{"compound": "SnSi2As4", "space_group": "P-42m", "system": "In substituting for Sn, 1 in 4", "method": "r2SCAN", "lattice parameter a [angstrom]": 5.348, "c-axis lattice parameter [angstrom]": 5.837, "average bond length at the dopant site (4 nearest neighbors) [angstrom]": 2.638, "relative change in mean atomic volume [%]": -0.060}
{"compound": "trigonal Mo₂Hf₂C₃Si", "space_group": "P3m1", "system": "iron on the molybdenum site (site 3 of 4), 25% Fe doping", "method": "r2SCAN", "lattice parameter a [angstrom]": 3.196, "c-axis lattice parameter [angstrom]": 22.12, "average bond length at the dopant site (3 nearest neighbors) [angstrom]": 1.907, "relative change in mean atomic volume [%]": -3.305}
{"compound": "orthorhombic CoTiSr₄O₈", "space_group": "Cmmm", "system": "sulfur on the oxygen site (next to 1 Co), site fraction 1/16", "method": "HSE06", "lattice parameter a [angstrom]": 5.420, "unit cell dimension b [angstrom]": 12.79, "c-axis lattice parameter [angstrom]": 5.433, "average distance from the dopant atom to the nearest neighboring atom [angstrom]": 2.238, "relative change in mean atomic volume [%]": 4.184}
{"compound": "tetragonal Ta₂NiO₆", "space_group": "P4₂/mnm", "system": "gold on the tantalum site, site fraction 1/8", "method": "HSE06", "lattice parameter a [angstrom]": 4.712, "c-axis lattice parameter [angstrom]": 9.120, "average bond length at the dopant site (6 nearest neighbors) [angstrom]": 1.987, "relative change in mean atomic volume [%]": -0.561}
{"compound": "monoclinic InLa₂SrN", "space_group": "P2/m", "system": "gallium on the indium site, site fraction 1/6", "method": "r2SCAN", "lattice parameter a [angstrom]": 5.126, "unit cell dimension b [angstrom]": 5.126, "c-axis lattice parameter [angstrom]": 5.236, "average bond length at the dopant site (12 nearest neighbors) [angstrom]": 3.627, "relative change in mean atomic volume [%]": -0.719}
{"compound": "Mg2AgAlS4", "space_group": "I-42m", "system": "Cu substituting for Mg, 1 in 10", "method": "r2SCAN", "lattice parameter a [angstrom]": 5.713, "c-axis lattice parameter [angstrom]": 10.64, "average bond length at the dopant site (4 nearest neighbors) [angstrom]": 2.321, "relative change in mean atomic volume [%]": -1.228}
{"compound": "hexagonal GaZr₄N₂S", "space_group": "P6̄m2", "system": "bismuth on the zirconium site (site 2 of 2), site fraction 1/16", "method": "r2SCAN", "lattice parameter a [angstrom]": 3.345, "c-axis lattice parameter [angstrom]": 13.13, "average bond length at the dopant site (3 nearest neighbors) [angstrom]": 2.721, "relative change in mean atomic volume [%]": 2.331}
{"compound": "wurtz-stannite CdAg₂SiS₄", "system": "copper on the cadmium site, site fraction 1/4", "method": "r2SCAN", "lattice parameter a [angstrom]": 7.523, "unit cell dimension b [angstrom]": 7.031, "c-axis lattice parameter [angstrom]": 6.552, "average bond length at the dopant site (4 nearest neighbors) [angstrom]": 2.322, "relative change in mean atomic volume [%]": -2.630}
{"compound": "trigonal Se", "method": "r²SCAN+D3(BJ)", "lattice parameter a [angstrom]": 4.326, "c-axis lattice parameter [angstrom]": 5.021, "experiment": "a = 4.366, c = 4.954 Å (powder, X-ray diffraction reference card)"}
{"compound": "V4AgTe8", "space_group": "I-4m2", "system": "Se substituting for Te (4-fold site), 1 in 16", "method": "PBEsol", "lattice parameter a [angstrom]": 7.652, "c-axis lattice parameter [angstrom]": 10.86, "average bond length at the dopant site (4 nearest neighbors) [angstrom]": 2.606, "relative change in mean atomic volume [%]": -1.516}
{"compound": "Ga8TeSe5S2", "space_group": "Pm", "system": "Ge substituting for Ga (site 1 of 8), 1 in 32", "method": "r²SCAN+D3(BJ)", "lattice parameter a [angstrom]": 6.508, "unit cell dimension b [angstrom]": 3.762, "c-axis lattice parameter [angstrom]": 16.17, "average bond length at the dopant site (4 nearest neighbors) [angstrom]": 2.496, "relative change in mean atomic volume [%]": 0.320}
{"compound": "Fe2Ir4GaAl", "space_group": "P4/mmm", "system": "Ag substituting for Ir, 1 in 16", "method": "PBEsol", "lattice parameter a [angstrom]": 4.235, "c-axis lattice parameter [angstrom]": 5.994, "average bond length at the dopant site (8 nearest neighbors) [angstrom]": 2.619, "relative change in mean atomic volume [%]": 0.543}